{"formula": "orthorhombic ordered NiGe0.5Si0.5", "sg": "Pmc21, no. 26", "case": "under biaxial strain of +2.4% in the (001) plane, other dimensions fixed", "xc": "PBE", "mean density of states in a window of roughly ±0.2 eV centred on EF [states/eV per atom]": 0.313}
{"formula": "In2B2PBi3", "sg": "Pmm2", "xc": "PET-MAD-S 1.6 (machine-learned potential)", "remark": "doubtful: it relaxed to a cell whose proportions differ from the given one's by over 8%", "E_form [eV/atom]": 0.4}
{"formula": "orthorhombic ordered W0.5Mo0.5O3", "sg": "Amm2, no. 38", "xc": "GW (G₀W₀@PBE)", "calculated direct band gap [eV]": 2.592}
{"formula": "hexagonal Cu3Sn", "sg": "P63/mmc, no. 194", "case": "under biaxial strain of -2% in the (0001) plane", "xc": "LDA", "volume [A^3/atom]": 13, "lab value": "unstrained Cu3Sn (Cmcm): volume 14.28 Å³/atom (293 K, diffraction)"}
{"formula": "monoclinic H2Li2OS", "sg": "Pm, no. 6", "xc": "PBE+D3(BJ)", "remark": "doubtful", "reciprocal of the direction-averaged inverse hole effective mass [mₑ]": 0.742}
{"formula": "orthorhombic S2W", "sg": "Pnma, no. 62", "xc": "PBEsol", "calculated band gap [eV]": 0.0, "lab value": "S2W (2H, P63/mmc): band gap 1.35 eV (single crystal, 300 K, indirect, optical absorption)"}
{"formula": "monoclinic CuZn4", "sg": "C2/m, no. 12", "case": "uniaxial [100] strain of +2%", "xc": "MACE-MPA-0 (machine-learned potential)", "total energy per atom referenced to zero strain [meV per atom]": 1.484, "uniaxial stress (+ tensile, − compressive) [GPa]": 1.716}
{"formula": "orthorhombic ordered W0.75Mo0.25S2", "sg": "Imm2, no. 44", "case": "under biaxial strain of +1.6% in the (010) plane", "xc": "PBE+D3(BJ)", "volume [A^3/atom]": 18}
{"formula": "tetragonal NbO6Pb2Ti", "sg": "P4/mmm, no. 123", "xc": "SevenNet-0 (machine-learned potential)", "remark": "without LO-TO splitting", "highest Γ-point phonon frequency [cm⁻¹]": 463}
{"formula": "B1 HLi", "case": "under biaxial strain of +1% in the (001) plane", "xc": "PBEsol", "volume [A^3/atom]": 8, "lab value": "unstrained HLi (Fm-3m): volume 8.45 Å³/atom (diffraction)"}
{"formula": "Br2Ca2CuO2", "case": "isolated sheet, +2.4% in-plane biaxial strain", "xc": "PBEsol", "workfunction [eV]": 5.6}
{"formula": "hcp Y", "sg": "P63/mmc", "xc": "PBEsol+SOC", "mean density of states in a window of roughly ±0.2 eV centred on EF [states/eV per atom]": 1.942, "mean Fermi velocity ⟨vF⟩ [10⁵ m/s]": 2.768}
{"formula": "monoclinic Ge2SSe3Sn2", "sg": "Pm, no. 6", "case": "strained +1.8% in shear between [010] and [001]", "xc": "mBJ", "electron effective mass [mₑ]": 0.25}
{"formula": "monoclinic ordered GeS0.5Te0.5", "sg": "Cm, no. 8", "case": "under biaxial strain of -3% in the (100) plane", "xc": "PBE", "remark": "doubtful: the gap is so narrow that the bands may be crossed or inverted", "calculated direct band gap [eV]": 0.342}
{"formula": "NbMo2Se4", "sg": "C2/m", "xc": "r2SCAN", "mean density of states in a window of roughly ±0.2 eV centred on EF [states/eV per atom]": 0.495}
{"formula": "orthorhombic CdHgSeTe", "sg": "Pmm2, no. 25", "xc": "PET-OMAD-S (machine-learned potential)", "softest optical mode frequency at q = 0 (negative if unstable) [cm⁻¹]": 19.98}
{"formula": "tetragonal CdCuO2", "sg": "P-4m2, no. 115", "xc": "PBE", "bulk modulus K [GPa]": 122}
{"formula": "rhombohedral Ag3AsO3", "sg": "R3c, no. 161", "case": "under biaxial strain of -2% in the (0001) plane", "xc": "AM05", "calculated direct band gap [eV]": 2.134}
{"formula": "tetragonal ordered Sn0.2Si0.8C", "sg": "I-4m2, no. 119", "xc": "PBE", "electron effective mass [mₑ]": 0.30}
{"formula": "cubic AlLi3SrTe4", "sg": "P-43m, no. 215", "case": "under biaxial strain of +1% in the (001) plane", "xc": "LDA", "volume [A^3/atom]": 30}
{"formula": "BiSbSeTe2", "case": "isolated sheet", "xc": "LDA", "valence band maximum below the vacuum level [eV]": 5.3}
{"formula": "orthorhombic ordered GaAs0.25Sb0.75", "sg": "Fmm2, no. 42", "xc": "r2SCAN", "configurational energy (Pmm2 ordering taken as zero) [meV per atom]": -3.357}
{"formula": "monoclinic Cd2HgTe4Zn", "sg": "Cm, no. 8", "xc": "LDA", "remark": "doubtful: it includes the strain energy of another functional's geometry", "E_form [eV/atom]": -0.2}
{"formula": "CuGaO2", "sg": "P4mm", "xc": "LDA", "E_form [eV/atom]": -0.9}
{"formula": "CsGd2Ag3Se5", "sg": "Cmcm", "xc": "PBE+U", "E_form [eV/atom]": -1.3}
{"formula": "TiNiSi4", "sg": "R-3m", "case": "-3% uniaxial strain along [1-100]", "xc": "PBEsol", "mean density of states in a window of roughly ±0.2 eV centred on EF [states/eV per atom]": 0.341, "total energy per atom referenced to zero strain [meV per atom]": 6.408, "uniaxial stress (+ tensile, − compressive) [GPa]": -4.530}
{"formula": "monoclinic Al2S3", "sg": "Cc, no. 9", "xc": "PBEsol", "reciprocal of the direction-averaged inverse hole effective mass [mₑ]": 1.388}
{"formula": "orthorhombic Na2O2Pt", "sg": "Immm, no. 71", "xc": "HSE06", "calculated direct band gap [eV]": 3.295}
{"formula": "cubic NZr", "sg": "Fm-3m, no. 225", "case": "using the TiN cell parameters", "xc": "PBE", "mean density of states in a window of roughly ±0.2 eV centred on EF [states/eV per atom]": 0.257, "mean Fermi velocity ⟨vF⟩ [10⁵ m/s]": 12.23}
{"formula": "Pd2Ni2GeSi3", "sg": "Pm", "xc": "PBEsol", "mean density of states in a window of roughly ±0.2 eV centred on EF [states/eV per atom]": 0.317}
{"formula": "tetragonal O6RuSnSr2", "sg": "I4/m, no. 87", "case": "uniaxial [001] strain of +1.6%", "xc": "PBEsol", "unit cell dimension a [Å]": 5.560, "length of lattice vector c [Å]": 8.247, "D_calc [g/cm^3]": 6.397, "nearest-neighbor distance averaged over all atoms [Å]": 2.113, "shortest Sn nearest-neighbour distance [Å]": 2.046, "longest Sn–X distance (X = first-shell neighbor) [Å]": 2.110}
{"formula": "trigonal AsInO4", "sg": "P3121, no. 152", "case": "under biaxial strain of +2.4% in the (0001) plane, other dimensions fixed", "xc": "PBEsol", "total energy per atom referenced to zero strain [meV per atom]": 0.719, "average in-plane normal stress (+ tensile, − compressive) [GPa]": 0.890}